DFT results

| crystal | symmetry | functional | volume per atom [Å³ per atom] | experiment |
|---|---|---|---|---|
| GaAsO4 | C222_1 | MACE-MPA-0 (machine-learned potential) | 17 | GaAsO4 (P3121): volume = 13.61 Å³/atom (173 K, diffraction) |
| MgZn4S4Te | P1 | DFT (LDA) | 21 | - |
| CsHgBiF6 | P312 | AM05 | 24 | - |
| BaAg2Se2 | I4_1/amd | Hartree-Fock | 35 | - |